Calculated properties

formula  symmetry  case  measured  method  remark  result
Mg3B2O6  Pnnm  Cu substituting for Mg (site 2 of 2), 1 in 12  -  vdW-DF  -  net spin moment of the cell 1 μB; largest spin moment on one atom 0.562 μB
In4Ga2SeS5  -  nanosheet  -  PBE+D3  doubtful  ionization energy 5.94 eV
ordered Hf0.5Zr0.5N  #187  neutral Hf vacancy, 36-atom supercell at -1.2% (0001) epitaxial strain  -  PBEsol  -  density of states within about 0.4 eV of the Fermi level 0.270 states/eV per atom
Si3GeSn2  #44  (010)-oriented surface, H-terminated 8.3 Å slab  -  PBEsol  -  surface energy relative to the bulk and H2 molecules 0.250 J/m²
YScInN3  #156  neutral In vacancy, 24-atom supercell, referenced to the pure elements  -  SevenNet-l3i5 (machine-learned potential)  -  formation energy 3.84 eV
NaPb  P4/mmm  (110) surface, 11.9 Å film  -  PBE  doubtful: it includes the strain energy of another functional's geometry  surface energy 0.29 J/m2
InGaAl2P4  P1  -  -  HSE06  -  computed band gap 2.07 eV
GaSc2AlB2N6  Cm  -  -  PBE  doubtful: the cell and its end members may not have kept one structure  energy of mixing from GaAl3B2N6 and GaSc3B2N6 in the Cm structure 16.30 meV/atom
CSi3  #156  (11-20)-oriented surface, 10.1 Å thin film  -  PBEsol  -  work function 4.67 eV
ordered MoS1.5Se0.5  #11  -  -  PBE+D3(BJ)  -  lattice constant a 5.502 Å; lattice constant b 3.179 Å; lattice constant c 12.28 Å; density 5.673 g/cm³; mean distance to the nearest neighbour 2.419 Å; β of the conventional cell 90.43 °
TaMoS4  #187  substitutional Sb impurity at the Mo site, on 1 of 4 sublattice sites  -  SevenNet-l3i5 (machine-learned potential)  doubtful: it includes the strain energy of another functional's geometry  substitution energy 3.95 eV
ordered Hf0.75Zr0.25  #25  substitutional Nb impurity at the Zr site, dopant: Nb, 25%  -  PBE  -  density of states within about 0.4 eV of the Fermi level 1.003 states/eV per atom
In4Ga4P2SbAs5  Fmm2  -  -  PET-OMat-S (machine-learned potential)  -  shear modulus (Hill average) 30.09 GPa; Young's modulus (Hill average) 75.95 GPa; highest zone-centre vibration of the computed cell 308.5 cm⁻¹; energy of mixing from In2Ga2PAs3 and In2Ga2PSb3 in the Pmm2 structure 5.630 meV/atom
antimonselite (Sb2Se3)  -  nanosheet, 2 monolayers  Sb2Se3 (orthorhombic, Pbnm setting, Pnma): ionisation energy 5.13 eV ((100) face, XPS valence band edge and secondary electron cut-off)  PBEsol+D3  -  ionization energy 4.90 eV
K2WCl6  Fm-3m  neutral K vacancy, 36-atom cell, from the pure elements  -  PBEsol  -  formation energy 2.62 eV
Be3CdS3Se  R3m  (11-20) surface, 3.6 Å film  -  PBEsol  -  ionization energy 6.50 eV
NiSi  -  (100) thin film, ~8 Å thick  -  LDA  -  work function 5.03 eV
ordered W0.5Mo0.5SeTe  #187  neutral W vacancy, calculated in a cell of 24 atoms  -  rev-vdW-DF2  -  mean outward shift of the defect site's first shell of neighbours 0.022 Å; largest shift of a host atom 0.080 Å
alpha-CsCl  Pm-3m  (110) surface, 8.6 Å film  -  revPBE  doubtful: it includes the strain energy of another functional's geometry  surface energy 0.05 J/m2
LiCrSi2O6  C2/c  neutral Si-on-Cr antisite, 40-atom cell  -  r2SCAN  -  net spin moment of the cell 10 μB; largest spin moment on one atom 3.063 μB
B2NP  #160  (11-20)-oriented surface, 10.1 Å thin film  -  PW91  doubtful: it includes the strain energy of another functional's geometry  surface energy 0.43 J/m2
Ti2Cu12AlNi  #42  -  -  MACE-MPA-0 (machine-learned potential)  -  transverse speed of sound in a polycrystal 2.468 km/s; elastic Debye temperature 355.1 K
chalcopyrite CdGeAs2  #122  (110)-oriented surface, 12.6 Å thin film  -  PBEsol  -  electron affinity 4.41 eV
ordered CdS0.5Se0.5  #166  (11-20)-oriented surface, 7.8 Å thin film  -  PBEsol  -  surface energy 0.57 J/m2